PBEsol predicts that the Ni-Ti compound NiTi (P21/m) (uniaxial strain ∥ [100]: -2%) has a lattice constant a of 2.827 Å, a lattice parameter b of 4.006 Å, a c-axis length of 4.888 Å, a density of 6.707 g cm⁻³, a mean distance to the closest neighbouring atom of 2.509 Å and a distance from nickel to the closest atom in its first coordination shell of 2.509 Å. In the lab, NiTi (P21/m) shows a = 2.885, b = 4.12, c = 4.622 Å (powder, X-ray diffraction, on the paper's own axes). In the lab, unstrained NiTi (martensite, P21/m) shows a density of 6.45 g/cm³ (typical value for wire).
r2SCAN predicts that TiV2C2 (Immm) has a lattice constant a of 2.997 Å, a lattice parameter b of 4.008 Å, a c-axis length of 9.201 Å, a density of 5.222 g cm⁻³ and a mean distance to the closest neighbouring atom of 2.034 Å.
HSE06 predicts that high-temperature hexagonal barium monoaluminate has a lattice constant a of 5.209 Å, a c-axis length of 8.887 Å, a density of 4.060 g cm⁻³, a mean distance to the closest neighbouring atom of 1.909 Å, a distance from oxygen to the closest atom in its first coordination shell of 1.741 Å and a d_max from O to its first coordination shell of 1.751 Å. When it is measured, a = 5.22, c = 8.78 Å (H2_8). When BaAl2O4 (P63) is measured, the density is 3.99 g/cm³.
r2SCAN gives the platinum lead bismuth oxide PtPbBiO6 (P312) a lattice constant a of 5.447 Å, a c-axis length of 4.886 Å, a density of 9.355 g cm⁻³, a mean distance to the closest neighbouring atom of 2.052 Å, a distance from oxygen to the closest atom in its first coordination shell of 1.991 Å and a d_max from O to its first coordination shell of 2.139 Å.
PBEsol gives Sb3AlNAs3 (Cm) ((001) plane strained biaxially by -1.5%) a lattice constant a of 15.03 Å, a lattice parameter b of 3.809 Å, a c-axis length of 6.573 Å, a density of 5.570 g cm⁻³, a mean distance to the closest neighbouring atom of 2.343 Å and a distance from aluminum to the closest atom in its first coordination shell of 1.856 Å.
r2SCAN gives the barium gold zinc silicide BaAuZn2Si (I4mm) a lattice constant a of 4.417 Å, a c-axis length of 10.96 Å, a density of 7.660 g cm⁻³ and a mean distance to the closest neighbouring atom of 2.745 Å.
r2SCAN gives GeSi6C (P3m1) ((0001) plane strained biaxially by +0.5%) a lattice constant a of 3.692 Å, a c-axis length of 12.29 Å, a density of 2.898 g cm⁻³, a mean distance to the closest neighbouring atom of 2.222 Å, a distance from silicon to the closest atom in its first coordination shell of 2.200 Å and a d_max from Si to its first coordination shell of 2.363 Å.
r2SCAN gives inverse perovskite Sr3SnO a lattice constant a of 5.147 Å, a density of 4.843 g cm⁻³, a mean distance to the closest neighbouring atom of 2.786 Å, a distance from oxygen to the closest atom in its first coordination shell of 2.573 Å and a d_max from O to its first coordination shell of 2.573 Å. Measurements on Sr3SnO (Pm-3m) find a = 5.12 Å (perovskite type, X-ray diffraction) and a density of 4.78 g/cm³ (perovskite type).
HSE06 gives the aluminum bismuth oxide AlBiO3 (C2/m) a lattice constant a of 9.667 Å, a lattice parameter b of 3.890 Å, a c-axis length of 6.566 Å, a density of 7.726 g cm⁻³, a mean distance to the closest neighbouring atom of 1.924 Å and a β (conventional cell) of 98.68 degrees. As measured, AlBiO3 (perovskite, R3c) has a density of 8.201 g/cm³ (from unit-cell volume).
r2SCAN gives Fe2CoSi (C2/m) a lattice constant a of 4.909 Å, a lattice parameter b of 4.909 Å, a c-axis length of 3.720 Å, a density of 7.363 g cm⁻³, a mean distance to the closest neighbouring atom of 2.454 Å and an average distance d_avg from Si to the 12 nearest atoms of 2.514 Å.
HSE06 gives ordered Cd0.75Zn0.25Te (Pmm2) a lattice constant a of 4.556 Å, a lattice parameter b of 9.134 Å, a c-axis length of 6.469 Å, a density of 5.631 g cm⁻³, a mean distance to the closest neighbouring atom of 2.754 Å and an average distance d_avg from Cd to the 4 nearest atoms of 2.834 Å.
r2SCAN predicts that the Nb-Cu-Ni compound NbCuNi6 (Cmmm) ((001) plane strained biaxially by -1%) has a lattice constant a of 5.048 Å, a lattice parameter b of 6.933 Å, a c-axis length of 5.152 Å, a density of 9.369 g cm⁻³, a mean distance to the closest neighbouring atom of 2.489 Å and a distance from niobium to the closest atom in its first coordination shell of 2.524 Å.
r2SCAN predicts that moganite (silicon dioxide) (C2/c) ((010) plane strained biaxially by +1.5%) has a lattice constant a of 14.00 Å, a lattice parameter b of 4.874 Å, a c-axis length of 8.842 Å, a density of 2.548 g cm⁻³, a mean distance to the closest neighbouring atom of 1.613 Å and a distance from oxygen to the closest atom in its first coordination shell of 1.612 Å. When unstrained SiO2 (amorphous, fused quartz) is measured, the density is 2200 kg/m³ (298 K).
r2SCAN gives the Pd-Cu-Al compound PdCuAl2 (Fm-3m) a lattice constant a of 6.014 Å, a density of 6.837 g cm⁻³ and a mean distance to the closest neighbouring atom of 2.604 Å.
HSE06+D3 gives YFI2 (P63/mmc) ((11-20) plane strained biaxially by -3%) a lattice constant a of 4.000 Å, a c-axis length of 15.47 Å, a density of 5.481 g cm⁻³, a mean distance to the closest neighbouring atom of 2.702 Å, a distance from fluorine to the closest atom in its first coordination shell of 2.277 Å and a d_max from F to its first coordination shell of 2.365 Å.
r2SCAN gives the tantalum niobium silicide Ta2NbSi (Ama2) ((010) plane strained biaxially by +0.5%) a lattice constant a of 5.169 Å, a lattice parameter b of 7.145 Å, a c-axis length of 7.216 Å, a density of 12.03 g cm⁻³, a mean distance to the closest neighbouring atom of 2.605 Å and a distance from niobium to the closest atom in its first coordination shell of 2.499 Å.
r2SCAN gives the potassium sodium iridium hydride K2NaIrH6 (Fm-3m) a lattice constant a of 8.020 Å, a density of 3.855 g cm⁻³, a mean distance to the closest neighbouring atom of 1.981 Å and an average distance d_avg from K to the 12 nearest atoms of 2.854 Å.
r²SCAN+D3(BJ) predicts that ε-indium monoselenide has a lattice constant a of 4.023 Å, a c-axis length of 16.87 Å, a density of 5.443 g cm⁻³, a mean distance to the closest neighbouring atom of 2.643 Å, a distance from indium to the closest atom in its first coordination shell of 2.643 Å and a d_max from In to its first coordination shell of 2.786 Å. As measured, it has a = 4.005, c = 16.64 Å (X-ray diffraction). As measured, InSe (phase not stated) has a density of 5.55 g/cm³.
r²SCAN+D3(BJ) predicts that HgSbP (Cm) (uniaxial strain ∥ [010]: +1.6%) has a lattice constant a of 6.384 Å, a lattice parameter b of 3.753 Å, a c-axis length of 7.348 Å, a density of 6.976 g cm⁻³, a mean distance to the closest neighbouring atom of 2.828 Å and a distance from mercury to the closest atom in its first coordination shell of 3.350 Å.
r2SCAN predicts that antiperovskite La3InO (Pm-3m) has a lattice constant a of 5.086 Å, a density of 6.912 g cm⁻³, a mean distance to the closest neighbouring atom of 2.754 Å, a distance from indium to the closest atom in its first coordination shell of 3.596 Å and a d_max from In to its first coordination shell of 3.596 Å. Experimentally, it has a = 5.072 Å (X-ray powder diffraction).
r2SCAN gives WC-type hafnium monosulfide (P-6m2) ((11-20) plane strained biaxially by -2.4%) a lattice constant a of 3.351 Å, a c-axis length of 3.352 Å, a density of 10.49 g cm⁻³, a mean distance to the closest neighbouring atom of 2.562 Å, a distance from hafnium to the closest atom in its first coordination shell of 2.562 Å and a d_max from Hf to its first coordination shell of 2.584 Å. Experimentally, unstrained HfS (hexagonal, P-6m2) has a = 3.375, c = 3.435 Å.
r2SCAN predicts that the Sc-Au-Ag compound Sc2AuAg3 (P4mm) has a lattice constant a of 3.537 Å, a c-axis length of 8.862 Å, a density of 9.142 g cm⁻³ and a mean distance to the closest neighbouring atom of 2.872 Å.
r2SCAN predicts that the gallium aluminum antimonide GaAl2Sb3 (P3m1) (under 8 GPa) has a lattice constant a of 4.201 Å, a c-axis length of 10.29 Å, a density of 5.165 g cm⁻³, a mean distance to the closest neighbouring atom of 2.569 Å, a distance from aluminum to the closest atom in its first coordination shell of 2.573 Å and a d_max from Al to its first coordination shell of 2.581 Å.
r2SCAN predicts that AgO (silver(I,III) oxide) (P42/mmc) has a lattice constant a of 3.236 Å, a c-axis length of 5.545 Å, a density of 7.084 g cm⁻³ and a mean distance to the closest neighbouring atom of 2.131 Å. Measurements on AgO (P21/c) find a density of 7.5 g/cm³ (298 K).
HSE06 gives the silver tantalum chloride AgTaCl6 (R-3) ((0001) plane strained biaxially by +1.5%) a lattice constant a of 6.600 Å, a c-axis length of 17.44 Å, a density of 3.796 g cm⁻³, a mean distance to the closest neighbouring atom of 2.411 Å, a distance from chlorine to the closest atom in its first coordination shell of 2.355 Å and a d_max from Cl to its first coordination shell of 2.355 Å.
r2SCAN gives the strontium thorium chloride SrThCl6 (R-3) a lattice constant a of 6.824 Å, a c-axis length of 19.51 Å, a density of 3.371 g cm⁻³ and a mean distance to the closest neighbouring atom of 2.722 Å.
r2SCAN gives wurtzite CdS (P63mc) a lattice constant a of 4.167 Å, a c-axis length of 6.774 Å, a density of 4.710 g cm⁻³, a mean distance to the closest neighbouring atom of 2.547 Å, a distance from cadmium to the closest atom in its first coordination shell of 2.547 Å and a d_max from Cd to its first coordination shell of 2.553 Å. Experiment gives it a = 4.14, c = 6.75 Å (wurtzite) and a density of 4.84 g/cm³ (wurtzite).
HSE06+D3 predicts that ZrSeHI (Cm) has a lattice constant a of 3.664 Å, a c-axis length of 21.35 Å, a density of 5.985 g cm⁻³, a mean distance to the closest neighbouring atom of 2.457 Å and an average distance d_avg from Zr to the 3 nearest atoms of 2.119 Å.
r²SCAN+rVV10 gives Sn2Ge2SSe3 (Pm) a lattice constant a of 4.538 Å, a lattice parameter b of 3.916 Å, a c-axis length of 11.17 Å, a density of 5.452 g cm⁻³, a mean distance to the closest neighbouring atom of 2.608 Å and a β (conventional cell) of 90.31 degrees.
r2SCAN gives LiIO3 (P63) a lattice constant a of 5.476 Å, a c-axis length of 5.143 Å, a density of 4.521 g cm⁻³, a mean distance to the closest neighbouring atom of 1.864 Å, a distance from iodine to the closest atom in its first coordination shell of 1.814 Å and a d_max from I to its first coordination shell of 1.814 Å. When LiIO3 (P63) is measured, a = 5.481, c = 5.171 Å (α, single crystal) and the density is 4.5 g/cm³ (point group 6).
r2SCAN predicts that the V-W-Ru compound V2WRu (Fm-3m) (under 3 GPa) has a lattice constant a of 6.029 Å, a density of 11.73 g cm⁻³, a mean distance to the closest neighbouring atom of 2.610 Å and a ⟨d⟩ from the Ru site to its 8 NNs of 2.610 Å.
r2SCAN predicts that Mo4Cu (P-1) has a lattice constant a of 3.181 Å, a lattice parameter b of 5.104 Å, a c-axis length of 5.112 Å, a density of 9.908 g cm⁻³, a mean distance to the closest neighbouring atom of 2.636 Å and an average distance d_avg from Cu to the 14 nearest atoms of 2.871 Å.